Calculated properties

When the (100) face of tetragonal BaAu₂InBi in I4̄m2, No. 119 (4.7 Å film) is calculated with DFT (PBEsol), the computed electronic band gap is 0.00 eV. When hexagonal Ir in P6₃/mmc, No. 194 is calculated with r2SCAN+SOC, the computed electronic band gap is 0.00 eV. Experiment gives Ir (Fm-3m) a band gap of 0 eV (a metal, no gap). We ran DFT (LDA) on tetragonal BeSnSb₂ in I4̄2d, No. 122 (remark: doubtful: the gap is so narrow that the bands may be crossed or inverted) and found that its computed electronic band gap is 0.09 eV. We ran HISS on a (11-20) film of AgInSe2 (about 9 Å thick (on the ordered crystal's own axes)) and found that its computed electronic band gap is 1.80 eV. We ran HISS on a (100) film of BaZnTiSe4 (about 12 Å thick (on the ordered crystal's own axes), with S for the outermost Se) and found that its computed electronic band gap is 3.10 eV. We ran r2SCAN+D3(BJ) on Y6SiC2I6 in C2/m and found that its computed electronic band gap is 0.69 eV. When the (0001) face of hcp Co (13.9 Å film) is calculated with DFT (PBEsol), the computed electronic band gap is 0.00 eV. Experimentally, bulk Co (P63/mmc) has a band gap of 0 eV (a metal, no gap). When tetragonal CaPb₄Se₅ in I4/m, No. 87 is calculated with DFT (r2SCAN), the computed electronic band gap is 1.32 eV. We ran DFT (PBEsol) on the (010) surface of Zr4ZnIn in C2/m (7.8 Å film) and found that its computed electronic band gap is 0.00 eV. We ran DFT (PBEsol) on the (11-20) surface of Cs5AuAs2 in R-3m (12.3 Å film) and found that its computed electronic band gap is 0.33 eV. When orthorhombic Ni₅Al in Pmmn, No. 59 is calculated with hybrid DFT (HSE06), the computed electronic band gap is 0.00 eV. We ran PBEsol+D3 on the (112̄0) face of hexagonal BaCdOS in P6₃mc, No. 186 (6.3 Å film) and found that its computed electronic band gap is 2.08 eV. When a (001)-oriented slab of RaCrS₂ (about 9 Å thick (on the ordered crystal's own axes)) is calculated with DFT (LDA), the computed electronic band gap is 0.00 eV. We ran rMS-RPBEl on monoclinic TaMnFe₂Co₄As₄ in Pm, No. 6 and found that its computed electronic band gap is 0.00 eV. We ran sX-LDA on the (100) face of orthorhombic BeZn₂SSe₂ in Imm2, No. 44 (5.7 Å film) and found that its computed electronic band gap is 2.56 eV. We ran r2SCAN+rVV10 on the (10-10) surface of ReB2-type RuB2 in P63/mmc (5.0 Å film) and found that its computed electronic band gap is 0.00 eV. Experiment gives bulk RuB2 (orthorhombic layered, puckered boron honeycomb, Pmmn) a band gap of 0 eV (metallic, no gap).